## Ta2AsP [Imm2], +0.75% uniaxial strain along [100]
DFT (PBE) results
volume: 16.8 Å³ per atom

## Li<sub>8</sub>GeO<sub>6</sub> [P6<sub>3</sub>cm, hexagonal], +4.5% [1-100] uniaxial strain
PET-OMAD-S (machine-learned potential) results
volume: 9.5 Å³ per atom
measured: unstrained Li8GeO6 (P63cm): volume 9.37 Å³/atom (diffraction)

## α-MoSi<sub>2</sub>
DFT (PBEsol) results
volume: 13.3 Å³ per atom
measured: volume 13.42 Å³/atom (diffraction)

## InAl<sub>3</sub>AsSb<sub>3</sub> [Cm, monoclinic]
DFT (r2SCAN) results
lattice constant a: 14.38 Å
lattice constant b: 4.346 Å
lattice constant c: 7.536 Å
density: 4.552 g/cm³
mean distance to the nearest neighbour: 2.600 Å
β of the conventional cell: 100.0 °

## TiO2 [P42/nmc], on the lattice of ZrO2
hybrid DFT (HSE06) results
computed band gap: 3.06 eV
measured: unstrained TiO2 (phase not stated): band gap 3.04 eV

## YNbO<sub>4</sub> [P-4m2, tetragonal]
DFT (PBEsol) results
lattice constant a: 3.556 Å
lattice constant c: 5.349 Å
density: 6.034 g/cm³
mean distance to the nearest neighbour: 2.089 Å
shortest distance from O to its first shell of neighbours: 2.013 Å
longest distance from O to its first shell of neighbours: 2.563 Å
measured: YNbO4 (β-fergusonite, C2/c): density 5.57 g/cm³ (calculated from cell)

## cubic perovskite PbTiO<sub>3</sub>
DFT (PBE) results
volume: 12.5 Å³ per atom
measured: PbTiO3 (P4mm): volume 12.67 Å³/atom (158 K, diffraction)

## NiAs-type MoN [P6<sub>3</sub>/mmc, hexagonal], at 10 gigapascals
PET-OMat-S (machine-learned potential) results
volume: 9.8 Å³ per atom
measured: MoN (P63mc) at ambient pressure: volume 10.01 Å³/atom (diffraction)

## sulvanite Cu<sub>3</sub>NbS<sub>4</sub>, -1% [001] uniaxial strain
DFT (LDA) results
mean electron effective mass: 1.18 electron masses

## GaSbTe<sub>3</sub> [R3m, rhombohedral]
PBE+D3(BJ) results
remark: doubtful
lattice constant c: 29.10 Å

## chalcopyrite CuGaSe2 [I-42d], +1.5% biaxial strain in the (001) plane
DFT (LDA) results
energy relative to the unstrained cell: 2.548 meV/atom
mean in-plane stress, positive in tension: 1.308 GPa

## FeB-type MnB, +2% [100] uniaxial strain
DFT (PBE) results
net magnetic moment: 0.94 μB per atom
measured: unstrained MnB (Pnma): saturation moment per atom 0.96 μB

## Sc<sub>2</sub>GaN<sub>3</sub> [P-3m1, trigonal]
MACE-MPA-0 (machine-learned potential) results
volume: 10.9 Å³ per atom

## Ag<sub>8</sub>SnSe<sub>6</sub> [Pmn2<sub>1</sub>, orthorhombic], biaxially strained by -1.5% in the (001) plane
DFT (r2SCAN) results
volume: 23.0 Å³ per atom
measured: unstrained Ag8SnSe6 (Pmn21): volume 22.80 Å³/atom (diffraction)

## rock-salt SnTe [Fm-3m, cubic], biaxially strained by +2% in the (110) plane
hybrid DFT (HSE06) results
computed band gap: 0.00 eV
measured: unstrained SnTe (NaCl type, Fm-3m): band gap 0.18 eV (at L)

## V<sub>2</sub>TaTiC<sub>4</sub> [P2/c, monoclinic], biaxially strained by -1.5% in the (100) plane
PET-OMAD-S (machine-learned potential) results
energy relative to the unstrained cell: 7.198 meV/atom
mean in-plane stress, positive in tension: -8.066 GPa